Calculated properties

Compound  Space group  Case  expt.  Method  Remark  Result
TiV4Pt5  P4/mmm, no. 123  -  -  DFT (PBEsol)  -  lowest ω_opt(Γ) (< 0 if imaginary) 51.19 cm^-1
Sc4TaP5  Immm  -  -  MACE-MPA-0 (machine-learned potential)  -  incompressibility 113 GPa
A15 Nb3Te  -  -  -  r2SCAN meta-GGA  -  polycrystalline Poisson's ratio ν (Hill average) 0.274; polycrystalline longitudinal elastic wave velocity vl 5.700 km/s; aggregate shear-wave velocity VS 3.182 km/s; elastic Debye temperature θD 400.6 K
Sc2RuSn  P4/mmm, no. 123  -  -  DFT (PBEsol)  without LO-TO splitting  top zone-centre optical mode 288 cm^-1
Sr6SeTe5  C2/m  neutral Te vacancy (site 1 of 3), 36-atom cell  -  DFT (PBEsol)  doubtful: the moment doesn't fit the electron count, so bands are partly filled on this k-mesh  total spin moment ms of the cell 0.750 μB; max. atomic spin moment ms 0.019 μB
Y5ZrSb6  C2/m, no. 12  neutral Y interstitial, 36-atom simulation cell, with respect to the elemental phases  -  HSE06 hybrid DFT  doubtful: it includes the strain energy of another functional's geometry  formation energy 2.93 eV
Y2HfP3  I4/mmm  (100) surface, 11.6 Å film  -  DFT (PBEsol)  -  E_vac − EF 3.59 eV
SrLaAgSe3  P21/m  (100) surface, 7.6 Å film  -  r2SCAN meta-GGA  -  ionization potential (IP) 5.00 eV
Ti5Ge  Cmmm  (100) surface, 7.8 Å film  -  DFT-LDA  -  calculated band-gap energy 0.00 eV
Fr2CuF5  P4/mmm, no. 123  -  -  HSE06 hybrid DFT  doubtful: a reported test of magnetic order or of stability may not show what is said of it  max. atomic spin moment ms 1.235 μB
MnAu6Ag2  C2/m, no. 12  -  -  MS-B86bl  -  average DOS within approximately ±0.2 eV of the Fermi level 0.283 states/eV per atom; degree of spin polarisation around EF -1.79 %; max. atomic spin moment ms 4.227 μB
(010) Cd3SeTe2 surface  Cc, no. 9  20.2-Å-thick slab  -  HSE06 hybrid DFT  -  electron affinity (EA) 4.11 eV
Sn4PtS10  P-3m1, no. 164  substitutional Se on the S site (site 3 of 5), substituted fraction x = 1/30  -  r2SCAN+D3(BJ)  -  energy of substitution 0.30 eV
RuFeP2  Pmc21  -  -  r2SCAN meta-GGA  -  average DOS within approximately ±0.4 eV of the Fermi level 0.313 states/eV per atom; degree of spin polarisation around EF -43.86 %; G_VRH 123.4 GPa; Young's modulus (Voigt–Reuss–Hill average) 309.6 GPa; max. atomic spin moment ms 0.486 μB; polycrystalline Poisson's ratio ν (Hill average) 0.254
KNaGe2As2  P3m1  -  -  HSE06 hybrid DFT  -  lattice parameter a 3.823 angstrom; unit-cell parameter c 12.04 angstrom; mass per unit volume 3.892 g/cm³; average nearest-neighbor distance ⟨dNN⟩ 2.750 angstrom; closest atom–atom distance 2.518 angstrom
Ca2Pt4AgGa3  P-4m2, no. 115  neutral Ca interstitial, 40-atom simulation cell, with respect to the elemental phases  -  DFT (PBEsol)  -  formation energy 1.05 eV
wurtz-stannite Cu2FeSiS4  -  substitutional Ge on the Si site, substituted fraction x = 1/4  -  DFT (PBEsol)  -  total spin moment ms of the cell 16 μB; max. atomic spin moment ms 3.018 μB
GdScSb  P4/nmm, no. 129  -  -  rMS-RPBEl  -  net magnetization 2.37 μB/atom
RuCu3Zn4  P4/mmm, no. 123  substitutional Ag on the Zn site, substituted fraction x = 1/16  -  HSE06 hybrid DFT  -  average DOS within approximately ±0.4 eV of the Fermi level 0.252 states/eV per atom
NbCo4Cu  F-43m, no. 216  substitutional Zn on the Co site, substituted fraction x = 1/16  -  HSE06 hybrid DFT  -  average DOS within approximately ±0.4 eV of the Fermi level 0.357 states/eV per atom; degree of spin polarisation around EF -8.34 %; max. atomic spin moment ms 2.018 μB
VIr3  P63/mmc  -  VIr3 (Pm-3m): volume 13.83 Å³/atom (diffraction)  MACE-MPA-0 (machine-learned potential)  -  volume per atom 14.0 Å3/atom
HfCoPt2  P4/mmm  Au substituting for Pt, 25% Au  -  WC  -  average DOS within approximately ±0.4 eV of the Fermi level 0.559 states/eV per atom; degree of spin polarisation around EF -41.59 %; total spin moment ms of the cell 0.734 μB; max. atomic spin moment ms 0.441 μB
ZnGeO3  Pnma  Fe substituting for Zn, 1 in 8  -  EV93  -  total spin moment ms of the cell 4.075 μB; max. atomic spin moment ms 3.625 μB
PdAu3  Pmm2, no. 25  neutral Au vacancy (site 1 of 3), supercell size: 32 atoms  -  DFT (PBEsol)  -  average DOS within approximately ±0.4 eV of the Fermi level 0.397 states/eV per atom
PtZnIn  F-43m  (110) surface, 8.7 Å film  -  HSE06 hybrid DFT  doubtful: it includes the strain energy of another functional's geometry  surface formation energy 0.93 J/m2
Ba5Ga2Al3Sn  P-6m2, no. 187  substitutional Cu on the Ga site, substituted fraction x = 1/6  -  MACE-MPA-0 (machine-learned potential)  -  energy of substitution 0.83 eV
(100) CaPtGeSi2 surface  I4mm, no. 107  8.5-Å-thick slab  -  r2SCAN+SOC  -  E_vac − EF 4.28 eV
CuAgIn4As2Te4  C222, no. 21  -  -  DFT (PBEsol)  doubtful: it relaxed to a cell whose proportions differ from the given one's by over 8%  incompressibility 50 GPa
Al5NP4  I-4, no. 82  neutral P-on-Al antisite (next to 4 P), supercell size: 30 atoms  -  r2SCAN meta-GGA  -  avg. 1NN radial relaxation around the defect (+ outward, − inward) 0.003 angstrom; maximum host-atom displacement 0.023 angstrom
NbSn2S4Se2  C2/m, no. 12  -  -  r2SCAN+D3(BJ)  -  lattice parameter a 13.62 angstrom; length of lattice vector b 3.598 angstrom; unit-cell parameter c 8.849 angstrom
YPd5Si  P4/mmm, no. 123  substitutional Cu on the Pd site (12-fold site), substituted fraction x = 1/20  -  r2SCAN+rVV10  -  energy of substitution 1.21 eV
Mo2RuSe4  P-1  Te substituting for Se (site 4 of 4), 1 in 16  -  r2SCAN+D3(BJ)  -  energy of substitution 0.69 eV